DFT-r2SCAN run on Mn2Si3 (P-4c2) finished: enthalpy of formation = -0.11 eV/atom
DFT-r2SCAN run on SrRh3O6 (C2/m) finished: crystal density = 5.92 g/cc, E_hull (compound itself excluded from the hull) = 9 meV/atom, E_coh = 4.93 eV/atom, density of states at the Fermi level = 0.34 per eV per atom
DFT-r2SCAN run on Ti4MoN4 (I4/m) finished: enthalpy of formation = -1.63 eV/atom
a Pourbaix diagram (r2SCAN, with tabulated energies of ions and oxides) run on Na₁₁La₃H₈O₆ (Cmmm), pH: 7 finished: thermodynamic driving force for aqueous decomposition at pH 7 and a potential of 1.23 V = 1.70 eV/atom, atomic fraction lost to dissolution or gas evolution at pH 7 and 1.23 V (excluding O and H) = 100 %, PBR based on oxygen-containing solid products (pH 7, 1.23 V) = 0.0
DFT-r2SCAN run on ReAu11Bi6Sb12Te6 (P-3) finished: V/N = 26.4 Å3/atom
r2SCAN+rVV10 run on CsMg5H11 (P21) finished: shear modulus μ = 18 GPa, E-modulus = 45 GPa
r2SCAN+rVV10 run on Sc₂Zr₃ZnSb₃ (P6₃/mcm) finished: shear modulus μ = 72 GPa, E-modulus = 176 GPa
HSE06+D3 run on CsGaSi₂As₄ (I4̄m2) finished: crystal density = 4.85 g/cc, E_hull (compound itself excluded from the hull) = 119 meV/atom
DFT-r2SCAN run on NaSrSmO₃ (Imm2), (105) facet (remark: may be polar) finished: surface formation energy = 0.81 J m-2
r2SCAN+rVV10 run on Sr₃GeTe (Pnma) finished: net magnetic moment μ = 0.00 Bohr magnetons per atom
DFT-HSE06 run on K₂PbO₂ (P1̄) finished: theoretical lowest direct bandgap = 2.73 eV, bandgap calculated with spin–orbit coupling (SOC) = 2.72 eV
DFT-r2SCAN run on YRhO₃ (Pnma), (130) facet (remark: may be polar) finished: surface formation energy = 1.96 J m-2
DFT-r2SCAN run on Cs5K24 (I-43m) finished: net magnetic moment μ = 0.00 Bohr magnetons per atom
r2SCAN+D4 run on YCl₂ (P6₃/mmc) finished: sliding barrier ΔE_slide = 0.76 meV Å⁻², sliding barrier ΔE_slide (larger value if there are two inequivalent gaps) = 0.76 meV Å⁻²
r2SCAN+rVV10 run on AcCuAs₂ (Imm2), (130) facet finished: work function = 3.55 eV
r2SCAN+U run on PtW₇O₂₄ (P1̄) finished: bulk modulus B_0 = 50 GPa
DFT-r2SCAN run on HfTiO₄ (I4₁/amd) finished: shear modulus μ = 49 GPa, E-modulus = 137 GPa
DFT-HSE06 run on Rb₂GdScO₄ (Pbcm) finished: theoretical lowest direct bandgap = 5.07 eV, bandgap calculated with spin–orbit coupling (SOC) = 5.00 eV
DFT-r2SCAN run on Al₂N (R3m), interstitial helium atom finished: binding energy (BE) of one additional He atom = -1.86 eV, effective volume of one added helium atom = 6.0 Å3, change in total magnetization of the cell upon insertion of one He atom = 0.00 Bohr magnetons
DFT-r2SCAN run on W₅B₆ (P6₃/mmc) finished: crystal density = 13.61 g/cc, E_hull (compound itself excluded from the hull) = 369 meV/atom, E_coh = 7.01 eV/atom, density of states at the Fermi level = 0.60 per eV per atom
r2SCAN+rVV10 run on BaGe (Cmcm) finished: V/N = 32.4 Å3/atom [experimental value: volume 32.45 Å³/atom (diffraction)]
r2SCAN+rVV10 run on BaLa2SnOS (P4/nmm) finished: E_surf for the lowest-energy termination of the most easily formed face = 0.46 J m-2, electron work function for the energetically most favorable surface orientation and termination = 2.22 eV
r2SCAN+rVV10 run on VW₆MnZn₈Al₁₆ (P2/m) finished: enthalpy of formation = -0.15 eV/atom
DFT-r2SCAN run on CuTe (P3̄m1) finished: shear modulus μ = 12 GPa, E-modulus = 31 GPa